Calculated properties

CsTe₂O₆ [#227] by DFT (PBE) → cell volume per atom 16 Å3/atom [observed: volume 15.27 Å³/atom (233 K, diffraction)]
NbTaP₂ [#44] by SevenNet-l3i5 (machine-learned potential) → cell volume per atom 16 Å3/atom
wurtzite boron nitride, ε_biax = -2% in the (101̄0) plane by PET-OMAD-S (machine-learned potential) → cell volume per atom 6 Å3/atom [observed: unstrained BN (F-43m): volume 5.91 Å³/atom (diffraction)]
trigonal LN by vdW-DF → cell volume per atom 11 Å3/atom [observed: volume 10.62 Å³/atom (diffraction)]
MoW₃O₁₂ [#107] by PET-OMat-S (machine-learned potential) → cell volume per atom 14 Å3/atom
AlSb [F-43m] by PW91 → cell volume per atom 31 Å3/atom [observed: volume 28.86 Å³/atom (diffraction)]
InCoMn [#216] by MACE-MPA-0 (machine-learned potential) → cell volume per atom 19 Å3/atom
PbGe₃Si₂N₈ [#6] by DFT (PBE) → cell volume per atom 13 Å3/atom
Pb2SeTe [C2/m], R-3m order by DFT (PBEsol) → cell volume per atom 31 Å3/atom
Ti₂ZrN₂O [#107] by DFT (r2SCAN) → cell volume per atom 11 Å3/atom
Ga₄NAs₃ [#156] by DFT (r2SCAN) → cell volume per atom 20 Å3/atom
La₂I₃Br₃ [#174], ε_biax = -1% in the (112̄0) plane by DFT (PBEsol) → cell volume per atom 33 Å3/atom
GeGa₂Te₄ [#160], ε_biax = +1.6% in the (0001) plane by DFT (LDA) → cell volume per atom 26 Å3/atom
W₂MoS₉ [#65], 2 GPa by GFN1-xTB (tight binding) → cell volume per atom 27 Å3/atom
Ta2WMoS8 [Cm] by PBE+D3(BJ) → cell volume per atom 18 Å3/atom
YNiO3 [R-3c] by DFT (PBEsol) → cell volume per atom 10 Å3/atom
WLaSrRbO₆ [#216] by MACE-MPA-0 (machine-learned potential) → cell volume per atom 16 Å3/atom
BiSnCuAu [#25] by PET-OMat-S (machine-learned potential) → cell volume per atom 23 Å3/atom
Sn₂Au₃Pd₃ [#25] by PET-OMat-S (machine-learned potential) → cell volume per atom 18 Å3/atom
Ni₂Fe₅ [#12] by MACE-MPA-0 (machine-learned potential) → cell volume per atom 12 Å3/atom
Zn₂Cr₃LiO₈ [#166] by PBE+U → cell volume per atom 10 Å3/atom
Bi₂Na₂S₃Te [#8], uniaxial [100] strain of +0.8% by PET-OMat-S (machine-learned potential) → cell volume per atom 27 Å3/atom
S [Pm-3m] by MACE-MPA-0 (machine-learned potential) → cell volume per atom 17 Å3/atom [observed: S (Fddd): volume 25.78 Å³/atom (diffraction)]
Ni₂MnSb [#131] by DFT (LDA) (remark: not the ground state) → cell volume per atom 13 Å3/atom [observed: Ni2MnSb (Fm-3m): volume 13.50 Å³/atom (diffraction)]
Mo₅WNb [#42] by PET-OMAD-S (machine-learned potential) → cell volume per atom 16 Å3/atom
germanium-I by PET-OMAD-S (machine-learned potential) → cell volume per atom 23 Å3/atom [observed: volume 22.64 Å³/atom (298 K, diffraction)]
Sn₄Si [#166] by DFT (PBEsol) → cell volume per atom 32 Å3/atom
Ag₃LaBa₂O₇ [#47] by DFT (r2SCAN) → cell volume per atom 16 Å3/atom
Fe₆GeSi [#123], ε_biax = +1% in the (001) plane by SevenNet-0 (machine-learned potential) → cell volume per atom 12 Å3/atom
Nb₂CAs MAX phase, ε_biax = +1.5% in the (0001) plane by DFT (PBEsol) → cell volume per atom 14 Å3/atom
PdCo3GeSi3 [Pm] by DFT (PBE) → cell volume per atom 13 Å3/atom
PbCuAg₂ [#31] by PBE+D3 (remark: doubtful: it relaxed to a cell whose proportions differ from the given one's by over 8%) → cell volume per atom 19 Å3/atom